monoclinic AlPS3 (C2/m) / rVV10 / energy of formation: -0.64 eV per atom
rhombohedral SrGaB2O6 (R-3), -0.5% biaxial strain parallel to (0001) / HSE06 / density of states within about 0.2 eV of the Fermi level: 0.549 states/eV per atom / energy relative to the unstrained cell: 0.312 meV/atom / mean in-plane stress, positive in tension: -1.062 GPa
Cu2HgIn2Se3S2 (Cm) / BEEF-vdW / volume: 25.5 Å³ per atom
Pb5Se4Te (R-3m) / optB88-vdW (remark: doubtful) / mean electron mass: 0.13 electron masses
orthorhombic Nb3TiCN2 (Imm2) / PET-MAD-S 1.6 (machine-learned potential) / volume: 11.9 Å³ per atom
triclinic copper metavanadate (CuV2O6) (P-1), +1% [001] uniaxial strain, lateral dimensions fixed / MACE-MPA-0+D3(BJ) (machine-learned potential) (remark: without LO-TO splitting) / top optical phonon: 846 cm⁻¹
tetragonal Sc3CuNi2 (P4/mmm) / PBEsol / energy of formation: -0.43 eV per atom
tetragonal AgCd2InS4 (I-42m) / PBEsol / mean electron mass: 0.09 electron masses
SrSnP2O8 (P-3) / HISS+SOC / bulk modulus: 51 GPa
hexagonal PdAgC2 (P63/mmc) / MS1 / volume: 12.6 Å³ per atom
Sc2AlN3 (I4/mmm), +0.75% uniaxial strain along [001] / vdW-DF-C09 / energy relative to the unstrained cell: 0.676 meV/atom / uniaxial stress, positive in tension: 2.655 GPa
tetragonal lanthanum oxybromide (LaOBr) (P4/nmm) / HSEsol / theoretical smallest direct gap: 5.094 eV [experiment: optical gap = 5.35 eV (powder, diffuse reflectance edge)]
tetragonal Cu2HgSnS4 (I-42m) / BEEF-vdW (remark: without LO-TO splitting) / top optical phonon: 316 cm⁻¹
orthorhombic Hg2STe (Pmn21), P = 1.5 GPa / r2SCAN (remark: without LO-TO splitting) / top optical phonon: 257 cm⁻¹
trigonal NaScSe2 (P-3m1) / mBEEF / volume: 23.3 Å³ per atom
rhombohedral RbYTe2 (R-3m) / LDA / theoretical smallest direct gap: 2.007 eV